DFT results

compound & symmetry & system & functional & remark & result & expt. \\
\hline
Sc6TeSe12 & R-3 & - & rev-vdW-DF2 & - & DOS within ~0.4 eV of EF 0.241 states/eV per atom & - \\
Y4Si3Ge & Cm & - & r²SCAN & - & DOS within ~0.4 eV of EF 0.483 states/eV per atom; largest normal-mode wavenumber at the simulation cell's Brillouin-zone center 327.6 cm^-1; mixing enthalpy with respect to Cmcm YSi and Cmcm YGe 4.030 meV/atom & - \\
GaInAuTi & Pmmm & - & DFT-LDA & - & DOS within ~0.4 eV of EF 0.524 states/eV per atom & - \\
Co2Ce2Si3Ge3 & C2 & - & HSE & - & DOS within ~0.4 eV of EF 0.456 states/eV per atom; mixing enthalpy with respect to I4mm CeCoGe3 and I4mm CeCoSi3 5.742 meV/atom & - \\
MoC & P21/m & - & GGA-PBEsol & - & DOS within ~0.4 eV of EF 0.477 states/eV per atom; largest normal-mode wavenumber at the simulation cell's Brillouin-zone center 638.2 cm^-1 & - \\
Pd8VTi & P4/m & - & DFT-LDA & - & DOS within ~0.4 eV of EF 1.032 states/eV per atom; maximum local spin moment 0.004 Bohr magnetons & - \\
Al2AuAgLa8 & I4/mmm & - & r²SCAN & - & DOS within ~0.4 eV of EF 0.960 states/eV per atom & - \\
CoFe2Ir6Zr3 & C2/m & - & r²SCAN & doubtful: the cell isn't fully relaxed & DOS within ~0.4 eV of EF 0.633 states/eV per atom; spin polarisation of the electronic states near the Fermi level -46.52 %; maximum local spin moment 3.322 Bohr magnetons & - \\
ZrTaAlC & Cm & - & HSE03 & - & DOS within ~0.4 eV of EF 0.292 states/eV per atom; mixing enthalpy with respect to R3m Zr2AlC and R3m Ta2AlC -0.147 meV/atom & - \\
spinel MgV2O4 & Fd-3m & -1.6% uniaxial strain along [001] & PBEsol+SOC & not the ground state & DOS within ~0.4 eV of EF 0.642 states/eV per atom; maximum local spin moment 1.747 Bohr magnetons; largest orbital moment magnitude on any atom 0.040 Bohr magnetons & MgV2O4 (Fd-3m): ordered moment 0.47 μB (for V, the component along c, at a low temperature, by neutron diffraction, on a single crystal) \\
W2SSe3 & P-3m1 & - & HSE & - & DOS within ~0.4 eV of EF 0.353 states/eV per atom & - \\
Zr8LiPdAg2 & I4/mmm & +3% shear strain between [100] and [001] & DFT-LDA & - & DOS within ~0.4 eV of EF 0.790 states/eV per atom & - \\
Ta5Au & P2/m & - & rev-vdW-DF2 & - & DOS within ~0.4 eV of EF 0.933 states/eV per atom & - \\
NbW2VSi8 & P4/mmm & - & vdW-DF & - & DOS within ~0.4 eV of EF 0.291 states/eV per atom & - \\
Ru5CoWTa & Immm & - & HISS & - & DOS within ~0.4 eV of EF 0.670 states/eV per atom; largest normal-mode wavenumber at the simulation cell's Brillouin-zone center 264.4 cm^-1; mixing enthalpy with respect to I4/mmm Ta2CoRu5 and I4/mmm W2CoRu5 -3.289 meV/atom & - \\
Pd3NiSi8 & Pm-3m & - & GGA-PBEsol & doubtful & DOS within ~0.4 eV of EF 0.323 states/eV per atom; mixing enthalpy with respect to Fm-3m NiSi2 and Fm-3m PdSi2 8.642 meV/atom & - \\
L12 PtNi3 & Pm-3m & - & BEEF-vdW & - & DOS within ~0.4 eV of EF 1.492 states/eV per atom; spin polarisation of the electronic states near the Fermi level -60.90 %; maximum local spin moment 0.728 Bohr magnetons & - \\
AgMnCaGe2 & F222 & - & GAM & - & DOS within ~0.4 eV of EF 0.444 states/eV per atom; spin polarisation of the electronic states near the Fermi level -23.30 %; maximum local spin moment 4.041 Bohr magnetons & - \\
Pt5Se6Te4 & P3m1 & external pressure of 2 GPa & BEEF-vdW & - & DOS within ~0.4 eV of EF 0.354 states/eV per atom & - \\
SnZrHf2Se2S6 & Cm & - & vdW-DF & - & DOS within ~0.4 eV of EF 0.178 states/eV per atom & - \\
Ta2Ni4Al3Ga3 & I4/mmm & on the lattice of V2Ni4Al3Ga3 & BEEF-vdW & - & DOS within ~0.4 eV of EF 0.423 states/eV per atom & - \\
Zn3Co6SiGe2 & Cmmm & - & GGA-PBEsol & doubtful: it relaxed to a cell whose proportions differ from the given one's by over 8% & DOS within ~0.4 eV of EF 0.591 states/eV per atom; arithmetic mean of the Voigt and Reuss shear moduli 72.72 GPa; polycrystalline Young's modulus (Hill) 194.5 GPa; largest normal-mode wavenumber at the simulation cell's Brillouin-zone center 354.4 cm^-1; mixing enthalpy with respect to P4/mmm Co2ZnSi and P4/mmm Co2ZnGe 9.347 meV/atom; νH 0.338 & - \\
Hf2VMoGa2 & P-4m2 & - & TM & - & DOS within ~0.4 eV of EF 0.653 states/eV per atom; mixing enthalpy with respect to P4/nmm HfVGa and P4/nmm HfMoGa -27.57 meV/atom & - \\
Zn3CdAs8 & P-3m1 & - & r²SCAN & doubtful & DOS within ~0.4 eV of EF 0.386 states/eV per atom & - \\